## InB7N8 (Cmm2)
HSE06 results
calculated smallest valence-to-conduction band gap at the same k-point: 4.018 eV

## ordered PbHf0.5Ti0.5O3 (No. 123), under 3 GPa pressure
r²SCAN results
calculated smallest valence-to-conduction band gap at the same k-point: 1.985 eV

## ordered In0.5Ga0.5P (No. 156)
GW (G0W0@PBE) results
calculated smallest valence-to-conduction band gap at the same k-point: 1.030 eV
lab value: In0.5Ga0.5P (alloy, F-43m): band gap 1.9 eV (298 K, direct, random alloy (disordered Ga/In))

## BiScS3 (R3c), at 0.5 GPa
SCAN results
calculated smallest valence-to-conduction band gap at the same k-point: 1.855 eV

## MgSO4 (No. 82)
GGA-PBE results
calculated smallest valence-to-conduction band gap at the same k-point: 5.607 eV

## Mg3S2Se (No. 156), under 3 GPa pressure
GGA-PBEsol results
calculated smallest valence-to-conduction band gap at the same k-point: 2.803 eV

## willemite-II Si3N4, under biaxial strain of +1.5% in the (111) plane
PBE0@PBE results
calculated smallest valence-to-conduction band gap at the same k-point: 6.199 eV
lab value: unstrained Si3N4 (γ, spinel, Fd-3m): band gap 5.05 eV

## Cu2WS2Se2 (No. 42)
LDA results
calculated smallest valence-to-conduction band gap at the same k-point: 1.306 eV

## InAlO3 (No. 155)
HSE06@PBE results
calculated smallest valence-to-conduction band gap at the same k-point: 4.564 eV

## ordered GaSe0.5S0.5, 2D form, strained +4.5% along both in-plane axes
HSE06@PBE results
calculated smallest valence-to-conduction band gap at the same k-point: 2.277 eV

## ordered Zr0.5Ti0.5O2 (No. 65)
WC results
calculated smallest valence-to-conduction band gap at the same k-point: 2.186 eV
lab value: Zr0.5Ti0.5O2 (alloy, Pbcn): band gap 3.65 eV (diffuse reflectance at room temperature)

## HfZrSi2O8 (Cmm2)
r²SCAN results
calculated smallest valence-to-conduction band gap at the same k-point: 3.338 eV